When Ni2SnSb in Amm2 is calculated with PET-OMat-S (machine-learned potential), the ΘD (elastic) is 272.5 K.
When Zr6CrAs2 in P-62m, no. 189 (at 20 GPa) is calculated with LDA, the theoretical electronic band gap is 0.0 eV.
When TaCoSi in Pnma, no. 62 is calculated with r²SCAN, the lattice parameter along the a axis is 6.184 Å, the unit cell dimension b is 3.631 Å, the c is 6.976 Å, the calculated density is 11.36 g/cc and the avg. NN distance rNN is 2.384 Å.
We ran HSE06 on Rb3AgNa2Li2Te4 in Fmm2, no. 42 and found that its electron effective mass is 0.28 m_e.
We ran PBEsol on Ti2Ni2Zn3 in C2/m, no. 12 and found that its theoretical electronic band gap is 0.0 eV.
We ran r²SCAN on CdAu4As2 in R-3m (remark: doubtful: it relaxed to a cell whose proportions differ from the given one's by over 8%) and found that its formation enthalpy is 0.1 eV atom⁻¹.
When V3Ni2 in C2/c, no. 15 is calculated with r²SCAN, the density of states within about 0.4 eV of the Fermi energy is 1.155 states/eV per atom.
When Rb2KAu3Bi2 in R-3m, no. 166 (+1.5% shear strain between [0001] and [11-20]) is calculated with WC, the electron effective mass is 0.38 m_e.
We ran r²SCAN on Sr2Pd3Ag4 in Fmmm, no. 69 and found that its density of states within about 0.2 eV of the Fermi energy is 0.293 states/eV per atom.
We ran r2SCAN+D3(BJ) on MnNbS4 in P2/m, no. 10 and found that its average volume per atom is 20 A^3/atom.
We ran HSEsol on Zr3AlSe in Cmcm, no. 63 and found that its average volume per atom is 21 A^3/atom.
We ran LDA on AgCdF3 in Pm-3m, no. 221 and found that its formation enthalpy is -1.7 eV atom⁻¹.
We ran PBEsol on Sc7Ge2Te2 in Imm2, no. 44 (+0.75% uniaxial strain along [001]) and found that its average volume per atom is 22 A^3/atom.
We ran PET-OMat-S (machine-learned potential) on Sn8GeSi7 in P-4 and found that its formation enthalpy is 0.1 eV atom⁻¹.
When Ta3WCo8 in R3m (spins ferromagnetic) is calculated with r²SCAN (remark: doubtful), the average volume per atom is 13 A^3/atom.
We ran r²SCAN on ordered RuGe0.5Si0.5 in P21, no. 4 (-1.2% biaxial strain in the (010) plane) (remark: doubtful: the gap is so narrow that the bands may be crossed or inverted) and found that its theoretical smallest direct gap is 0.320 eV. Experimentally, unstrained RuGe0.5Si0.5 (alloy, P213) has a band gap of 0.2 eV (electrical transport).
We ran HSE06 on Na3Mn2BiO6 in C2/m (at 10 GPa) and found that its theoretical smallest direct gap is 2.429 eV and its maximum atom-resolved spin moment is 3.708 Bohr magnetons.
When MgFeO2 in P4/mmm, no. 123 is calculated with MACE-MPA-0 (machine-learned potential), the average volume per atom is 11 A^3/atom.
When TiCo6Ge6 in P6/mmm, no. 191 (-1.5% uniaxial strain along [0001]) is calculated with OFR2, the density of states within about 0.4 eV of the Fermi energy is 0.683 states/eV per atom.
When C8H7SbS2 in P21 is calculated with r2SCAN+D3(BJ), the average volume per atom is 13 A^3/atom.
We ran HSE06 on V2MoO8 in C2/m (at 2 GPa) and found that its theoretical smallest direct gap is 1.865 eV.
When Pt6GaGe in I-42m, no. 121 (+0.8% biaxial strain in the (001) plane) is calculated with PET-OMat-S (machine-learned potential), the average volume per atom is 16 A^3/atom.
When ordered Cs2Mg0.5Cd0.5Ge in C2/m, no. 12 is calculated with PBEsol (remark: without LO-TO splitting), the ω_max(Γ) is 311 cm^-1.
We ran r²SCAN on lanthanum oxide (La2O3) in Pnma, no. 62 (+1% biaxial strain in the (100) plane, other dimensions held) and found that its avg. NN distance rNN is 2.415 Å, its shortest O–neighbor distance in the first coordination shell is 2.367 Å and its maximum first-shell bond length around oxygen is 2.807 Å.